First-principles data

compound, symmetry, system, theory, remark, result, experiment
Hf₂CuGa₃, Cm, -, DFT (r2SCAN), -, "plasma frequency anisotropy ωp,mid/ωp,max along the principal axes 0.82; solar absorption efficiency of a flat surface 47 %; light transmittance τv of a layer of thickness 10 nm under daylight illumination 26 %; plasmonic figure of merit −ε′/ε″ at 633 nm 0.00; R(633 nm) 48 %; reflectance difference between polarizations at 633 nm 5 points", -
CuMg₂InS₄, Pmn2₁, -, DFT (r2SCAN), -, theoretical density 3.35 g/cm³; signed distance to the hull of all other phases (positive above) 28 meV per atom; E_coh 3.82 eV/atom, -
Ga₄SnSb₂Te, I4̄2m, -, r2SCAN's bands fitted to HSE06's (with spin-orbit coupling), -, E_CBM − E_VBM of the bands used (HSE06+SOC) 0.61 eV, -
Sn3Te2Se, P-3m1, -, DFT (r2SCAN), without spin-orbit coupling, computed VBM–CBM gap 0.00 eV, -
rhombohedral aluminum carbide, -, -, derived from first-order quasi-harmonic phonons in HSE06 (with r2SCAN's k-mesh correction), -, thermoelastic relaxation strength at 300 K (HSE06) 6.03 parts per thousand, -
ordered CuIn₀.₅Ga₀.₅O₂, P3̄m1, -, Boltzmann equation in r2SCAN, -, "proportion of κL due to wave-like phonon tunnelling at 300 K (Boltzmann equation, r2SCAN) 1.91 %; anisotropy factor κ_lat(max)/κ_lat(min) at T = 300 K from the BTE with the r2SCAN meta-GGA 2.16; κ_lat along the lowest-conductivity axis (T = 300 K, BTE, r²SCAN) 9.95 W/m-K; r2SCAN Boltzmann-equation mean phonon linewidth relative to frequency at 300 K 2.05 %; isotropic average of the lattice thermal conductivity at 300 K at the r2SCAN level 13.8 W/m-K", -
LiCuO, I4/mmm, -, DFT (r2SCAN), -, high-frequency dielectric constant 5.44; lowest zone-centre optical mode frequency 98 1/cm; max. Gamma-point phonon frequency (incl. LO/TO splitting) 653 1/cm; lowest polar phonon frequency 328 1/cm; birefringence in the static limit 0.402, -
cubic hafnium(IV) nitride, -, (211) surface plane, DFT (r2SCAN), may be polar, surface energy per unit area 2.21 J m⁻², -
BaNb₈O₁₄, Pbam, "temperature: 300, mass of: Nb, mass: 180.9", "Boltzmann equation in r2SCAN, with Nb's mass set to 180.9", -, "share of κ_lat due to interband phonon tunnelling at 300 K (r2SCAN, Boltzmann equation, mass substitution on one element) 5.76 %; four-phonon scattering fraction for heat-carrying modes at 300 K from the Boltzmann transport equation with r2SCAN and an altered atomic mass for one element 3.9 %; mean free path Λ50 at which the normalized cumulative κ_lat reaches 0.5 (r²SCAN BTE, one element's mass modified, T = 300 K) 73.2 nm; a-axis lattice thermal conductivity κ_lat at 300 K with mass substitution on one element (r2SCAN, phonon BTE) 4.99 W/m-K; κL along b at 300 K (r2SCAN, phonon BTE, modified mass for one element) 6.66 W/m-K; κL along c at 300 K (r2SCAN BTE, mass of one atomic species changed) 8.06 W/m-K", -
PdTe2, P-3m1, -, vdW-DF-cx, -, average volume per atom 24.1 Å^3/atom, "volume = 23.90 Å³/atom (113 K, diffraction)"
Ga₂Te₃ (gallium(III) telluride), Cc, -, Boltzmann equation in the hybrid HSE06, -, "coherence (tunnelling) conductivity normalised to total κL at 300 K (HSE06 + BTE) 1.97 %; ratio of largest to smallest principal lattice thermal conductivity at 300 K from the phonon Boltzmann equation at the HSE06 level 1.45; lowest directional lattice thermal conductivity at 300 K from the Boltzmann transport equation with HSE06 2.45 W/m-K; avg. phonon linewidth/frequency (300 K, BTE, HSE06) 1.19 %; HSE06 lattice thermal conductivity κ_lat at 300 K, averaged over x, y and z 2.97 W/m-K", "Ga2Te3 (defect zinc blende, F-43m): thermal conductivity = 0.469 W/(m K) (lattice part)"
fluorite-type radium fluoride, -, -, DFT (r2SCAN), -, "BTE-calculated LTC along the a axis at 300 K using r2SCAN 8.64 W/m-K; κL along b at 300 K (r2SCAN, phonon BTE) 8.64 W/m-K; lattice thermal conductivity along [001] at 300 K obtained by solving the BTE with r2SCAN force constants 8.64 W/m-K; r2SCAN BTE mean free path Λ50 at 50% thermal conductivity accumulation at 300 K 63.8 nm; lattice contribution to the thermal conductivity at 300 K (directional average, single isotope per element, r2SCAN + BTE) 8.64 W/m-K; four-phonon (4ph) share of scattering among the phonons responsible for heat transport at 300 K from the Peierls–Boltzmann equation in r2SCAN 11.4 %", -
spinel zinc gallate, Fd3̄m, -, G0W0 with spin-orbit coupling, -, computed VBM–CBM gap 4.98 eV, -
ZrCuGeAs, P4/nmm, -, DFT (r2SCAN), -, enthalpy of formation -0.67 eV/atom, -
Ti₂V₄O₉, P3̄c1, -, "Meep, on r2SCAN+U with the gap of HSE06", -, extinction ratio of the wire-grid polarizer at 365 nm 2.1 dB; WGP transmittance T at λ = 365 nm 81 %, -
Pr₃Hg₈, R3̄m, (0001) surface plane, DFT (r2SCAN), -, surface energy per unit area 0.71 J m⁻², -
In4Te3Se, P2/c, -, Boltzmann equation in r2SCAN+rVV10, -, r2SCAN Boltzmann-equation mean phonon linewidth relative to frequency at 300 K 4.60 %, -
LiBeSb, P6₃mc, -, DFT (r2SCAN), -, magnetic moment per atom 0.00 μ_B/atom, -
TlAgSe, Pnma, -, HSE06+D3, -, magnetic moment per atom 0.00 μ_B/atom, -
TiGe₂O₆, C2/c, -, DD-r2SCANH with spin-orbit coupling, -, computed VBM–CBM gap 6.43 eV, -
SmZnPO, R3̄m, -, hybrid DFT (HSE06), 4f moments left out, magnetic moment per atom 0.00 μ_B/atom, -
Ho₃InN, Pm3̄m, -, DFT (r2SCAN), -, "300 K resistivity of 8-nm-wide square nanowires from r2SCAN, corrected for spin-orbit interaction where applicable 51.2 uOhm cm; Drude momentum relaxation time of electrons at 300 K in r2SCAN, with any spin-orbit coupling correction included 18.4 fs; phonon contribution to the resistivity at 77 K from Ziman's formula with the r2SCAN functional and any spin-orbit coupling (SOC) correction 3.91 uOhm cm; r2SCAN plasma energy including any spin-orbit correction 3.32 eV; r2SCAN phonon-limited temperature coefficient of resistivity α at 300 K with any correction for spin-orbit coupling 0.378 % per K; maximum-to-minimum directional resistivity ratio from r2SCAN with any spin-orbit coupling correction 1.00", -
WAl₅, P6₃22, (101̄1) surface plane, DFT (r2SCAN), -, workfunction 4.27 eV, -
YNiIn, P6̄2m, -, DFT (r2SCAN), -, "300 K resistivity of 8-nm-wide square nanowires from r2SCAN, corrected for spin-orbit interaction where applicable 31.3 uOhm cm; Drude momentum relaxation time of electrons at 300 K in r2SCAN, with any spin-orbit coupling correction included 7.3 fs; phonon contribution to the resistivity at 77 K from Ziman's formula with the r2SCAN functional and any spin-orbit coupling (SOC) correction 8.57 uOhm cm; r2SCAN plasma energy including any spin-orbit correction 3.77 eV; r2SCAN phonon-limited temperature coefficient of resistivity α at 300 K with any correction for spin-orbit coupling 0.352 % per K; maximum-to-minimum directional resistivity ratio from r2SCAN with any spin-orbit coupling correction 2.60", -
Ir₇B₃, P6₃mc, -, DFT (r2SCAN), -, theoretical density 18.89 g/cm³; signed distance to the hull of all other phases (positive above) 169 meV per atom; E_coh 6.86 eV/atom; DOS at the Fermi level 0.75 per eV per atom, -
TiNb₂C₂, C2/c, -, DFT (r2SCAN), -, magnetic moment per atom 0.00 μ_B/atom, -
K₂SnSe₃, P1̄, -, hybrid DFT (HSE06), -, computed VBM–CBM gap 2.63 eV, -
GdTiSbO₆, P312, temperature: 300, Boltzmann equation in the hybrid HSE06, without scattering by spins, mean phonon thermal conductivity at 300 K from Boltzmann transport with the HSE06 hybrid functional 6.55 W/m-K; lowest directional lattice thermal conductivity at 300 K from the Boltzmann transport equation with HSE06 5.55 W/m-K; ratio of largest to smallest principal lattice thermal conductivity at 300 K from the phonon Boltzmann equation at the HSE06 level 1.27, -
GaCl₂ (gallium dichloride), Pnna, -, HSE06+D3, -, computed VBM–CBM gap 4.81 eV, -
Sc₇Al₃, Cmmm, -, DFT (r2SCAN), -, average volume per atom 21.4 Å^3/atom, -
Sr3In4Al2, Cm, -, DFT (r2SCAN), -, enthalpy of formation -0.49 eV/atom, -
SrNi₂Ge, P6₃/mmc, "(0001) surface plane, without spin polarization", r2SCAN+rVV10, -, surface energy per unit area 1.20 J m⁻², -